First-principles data

At the HSE06@PBE level, a free-standing 2D crystal of Bi3SbTe6 (space group Pm) (1 layer thick) shows a calculated band gap E_g of 1.36 eV.
At the r2SCAN+D3(BJ)-ATM level, a free-standing 2D crystal of CuSnO2 (space group P4mm) (number of layers: 2) shows a calculated band gap E_g of 0.00 eV.
At the LDA level, the (11-20) facet of ordered Ga0.5Al0.5N (space group P3m1) (7.8 Å thick) shows a calculated band gap E_g of 2.18 eV.
According to r2SCAN, zincblende SnC has a calculated band gap E_g of 0.95 eV.
According to PBE+D3(BJ), W3NbSeS3Te4 (space group Pm) has a calculated band gap E_g of 0.00 eV.
According to PBEsol, SnTiSr2O6 (space group I4/m) has a calculated band gap E_g of 2.78 eV.
At the optB88-vdW level, the (100) surface of Sc5InN6 (space group C2/m) (14.3 Å film) (remark: doubtful: the gap is so narrow that the bands may be crossed or inverted) shows a calculated band gap E_g of 0.14 eV.
At the PBEsol level, SnPtSe (space group P2_13) shows a calculated band gap E_g of 0.37 eV.
At the LDA level, Ga3AlB2P6 (space group Cm) shows a calculated band gap E_g of 0.77 eV.
According to PBE, BiCs3As2F18 (space group P-3) has a calculated band gap E_g of 3.23 eV.
At the HSE06@PBE level, the (110) surface of zinc-blende AlP (space group F-43m) (9.7 Å film) shows a calculated band gap E_g of 1.74 eV. Measurements on bulk AlP (zincblende, F-43m) find a band gap of 2.45 eV (298 K, indirect).
At the HSE06 level, Cs4Ag2SbBi (space group Amm2) shows a calculated band gap E_g of 1.46 eV.
According to LDA, the (11-20) surface of YAgSe2 (space group P3m1) (6.2 Å film) has a calculated band gap E_g of 1.18 eV.
According to HSE06@PBE, the (100) facet of ordered In0.5Al0.5N (space group Pna2_1) (11.5 Å thick) has a calculated band gap E_g of 1.98 eV. In the lab, In0.5Al0.5N (alloy, wurtzite, P63mc) shows an optical gap of 2.56 eV (film, sputtered on sapphire, degenerate n-type 10^20-10^21 cm-3, Burstein-Moss shifted).
According to HSE06@PBE, rutile GeO2 (space group P42/mnm) has a calculated band gap E_g of 3.62 eV. In the lab, it shows a band gap of 4.68 eV (rutile, 10 K, optical absorption).
At the HSE06@PBE level, BiSbSe3 (space group Cc) shows a calculated band gap E_g of 0.70 eV.
According to GW (G0W0 from PBEsol), Al4PSbAs2 (space group Cm) has a calculated band gap E_g of 1.56 eV.
At the PBE0@PBE level, the (0001) facet of β-Si3N4 (4.4 Å thick) shows a calculated band gap E_g of 3.35 eV. In the lab, bulk Si3N4 (amorphous) shows a band gap of 5.0 eV (stoichiometric).
According to HSE06, In4SbP3 (space group P-43m) has a calculated band gap E_g of 0.56 eV.
According to PBE0@PBE, ordered Ge0.5Si0.5O2 (space group I4_1md) has a calculated band gap E_g of 5.76 eV.
According to PBEsol, Si7C (space group P-43m) has a calculated band gap E_g of 0.00 eV.
According to PBE, the (11-20) facet of In4NP3 (space group R3m) (10.2 Å thick) has a calculated band gap E_g of 0.53 eV.
According to SCAN, TiLaO3 (space group R-3c) has a calculated band gap E_g of 0.00 eV. As measured, TiLaO3 (Pnma) has a band gap of 0.1 eV (300 K, optical conductivity).
According to HSE06@PBE, a sheet of 2H-WTe2 (space group P63/mmc) (2 layers) has a calculated band gap E_g of 1.37 eV. Experimentally, WTe2 (1T') has a band gap of 0.06 eV (monolayer, film, epitaxial, approximate, spin-orbit gap, STS and ARPES).
At the HSE06@PBE level, the (110) facet of B1 CsI (13.5 Å thick) shows a calculated band gap E_g of 4.40 eV. When bulk CsI (Pm-3m) is measured, the band gap is 6.2 eV.
According to LDA, WNb3C4 (space group Pm-3m) has a calculated band gap E_g of 0.00 eV.
According to HSEsol, TiZrSi2O8 (space group P1) has a calculated band gap E_g of 5.74 eV.
At the PBE0@PBE level, ordered Ga0.5Al1.5O3 (space group R-3) shows a calculated band gap E_g of 7.28 eV. In the lab, Ga0.5Al1.5O3 (alloy, R-3c) shows a band gap of 7.88 eV (film, XPS energy-loss onset).
At the LDA level, CdMgSi2As4 (space group I-4) shows a calculated band gap E_g of 0.98 eV.
At the PBE level, the (010) facet of ordered ZnS0.5Se0.5 (space group Cm) (9.7 Å thick) shows a calculated band gap E_g of 2.51 eV.
According to HSE06@PBE, a (001) slab of MgTe (thickness t ≈ 12 Å) has a calculated band gap E_g of 1.35 eV.
According to HSE06@PBE, MoSeTe (space group P6_3mc) has a calculated band gap E_g of 1.05 eV.